{"compound": "ZnMo2O2(P2O7)2", "space_group": "P-421c", "method": "r2SCAN+U", "formation energy [eV per atom]": -2.22}
{"compound": "orthorhombic Bi3 Cl4 O4 Sm1", "space_group": "Pmm2, no. 25", "method": "vdW-DF3-opt2", "formation energy [eV per atom]": -1.94}
{"compound": "tetragonal Ba3 Ni1 O4", "space_group": "P4/mbm, no. 127", "method": "r2SCAN+U", "formation energy [eV per atom]": -2.24}
{"compound": "orthorhombic Cu3 F12 Tl4", "space_group": "Immm, no. 71", "method": "r2SCAN meta-GGA", "formation energy [eV per atom]": -1.85}
{"compound": "monoclinic B1 Ba1 F3 O1", "space_group": "Cc, no. 9", "method": "r2SCAN meta-GGA", "formation energy [eV per atom]": -3.56}
{"compound": "monoclinic GeAs (germanium arsenide)", "space_group": "C2/m, no. 12", "method": "r2SCAN meta-GGA", "formation energy [eV per atom]": -0.06}
{"compound": "monoclinic O50 Pb29", "space_group": "Pm, no. 6", "system": "treated as non-magnetic", "method": "r2SCAN+rVV10", "formation energy [eV per atom]": -1.04}
{"compound": "LaCuAs2", "space_group": "P4/nmm", "method": "r2SCAN meta-GGA", "formation energy [eV per atom]": -0.99}
{"compound": "rhombohedral Al3 Cr1 Fe4 O12", "space_group": "R3, no. 146", "method": "r2SCAN+U", "formation energy [eV per atom]": -2.39}
{"compound": "PbSnS3", "space_group": "Pnma", "method": "r2SCAN+rVV10", "formation energy [eV per atom]": -0.60}
{"compound": "monoclinic Cu1 F3 Fr1", "space_group": "C2/c, no. 15", "method": "r2SCAN meta-GGA", "formation energy [eV per atom]": -2.31}
{"compound": "orthorhombic Al1 Ir1 Y1", "space_group": "Pnma, no. 62", "method": "r2SCAN meta-GGA", "formation energy [eV per atom]": -1.01}
{"compound": "Pd2HgGe", "space_group": "Cmcm", "method": "r2SCAN meta-GGA", "formation energy [eV per atom]": -0.28}
{"compound": "monoclinic O6 Os1 Sc1 Sr2", "space_group": "C2/m, no. 12", "method": "HSE06 hybrid DFT", "formation energy [eV per atom]": -2.61}
{"compound": "hexagonal B6 Sc1 Ti2", "space_group": "P6/mmm, no. 191", "method": "DFT (PBE)", "formation energy [eV per atom]": -1.00}
{"compound": "tetragonal Cl6 I1 P1", "space_group": "P-421m, no. 113", "method": "r2SCAN+rVV10", "formation energy [eV per atom]": -0.71}
{"compound": "rhombohedral As1 I1 O6", "space_group": "R-3, no. 148", "method": "r2SCAN+rVV10", "formation energy [eV per atom]": -0.58}
{"compound": "hexagonal Au1 Ge1 Y1", "space_group": "P63/mmc, no. 194", "method": "DFT (PBE)", "formation energy [eV per atom]": -0.82}
{"compound": "tetragonal Ge1 Li2 Pb1 S4", "space_group": "I-42m, no. 121", "method": "r2SCAN meta-GGA", "formation energy [eV per atom]": -0.95}
{"compound": "orthorhombic Ca1 Li2 O7 Ta2", "space_group": "Cmcm, no. 63", "method": "r2SCAN meta-GGA", "formation energy [eV per atom]": -3.04}
{"compound": "tetragonal Mg3 Os1 Sm2", "space_group": "P4/mmm, no. 123", "method": "DFT (PBEsol)", "formation energy [eV per atom]": -0.06}
{"compound": "orthorhombic Co1 Mn1 S2", "space_group": "Pmc21, no. 26", "method": "r2SCAN+rVV10", "formation energy [eV per atom]": -0.77}
{"compound": "Co4AlP3", "space_group": "Pmc21", "method": "r2SCAN meta-GGA", "formation energy [eV per atom]": -0.52}
{"compound": "orthorhombic Ce1 La2 O5", "space_group": "Pnma, no. 62", "method": "r2SCAN meta-GGA", "formation energy [eV per atom]": -3.68}
{"compound": "Lu2HgTiO6", "space_group": "R3", "method": "r2SCAN meta-GGA", "formation energy [eV per atom]": -2.98}
{"compound": "LuAgCu4S4", "space_group": "P21/c", "method": "HSE06 hybrid DFT", "formation energy [eV per atom]": -0.75}
{"compound": "rhombohedral Cr1 Li1 Te3 V1", "space_group": "R-3, no. 148", "method": "r2SCAN+rVV10", "formation energy [eV per atom]": -0.70}
{"compound": "tetragonal Na2 S2 Zn1", "space_group": "P-4m2, no. 115", "method": "HSE06 hybrid DFT", "formation energy [eV per atom]": -1.04}
{"compound": "orthorhombic Al2 F2 O4 Si1", "space_group": "Fdd2, no. 43", "method": "r2SCAN meta-GGA", "formation energy [eV per atom]": -3.38, "experiment": "Al2 F2 O4 Si1 (topaz, Pnma): formation enthalpy -3084 kJ/mol (powder, 298.15 K, oxide-melt solution calorimetry with ancillary data)"}
{"compound": "cubic Ga1 Ru1 Tc1 U1", "space_group": "F-43m, no. 216", "method": "DFT (PBE)", "formation energy [eV per atom]": -0.23}
{"compound": "trigonal As2 Au1 Ba2 Cu1", "space_group": "P-3m1, no. 164", "method": "HSE06 hybrid DFT", "formation energy [eV per atom]": -0.96}
{"compound": "BiMnO3", "space_group": "Pnma", "method": "r2SCAN meta-GGA", "formation energy [eV per atom]": -1.66}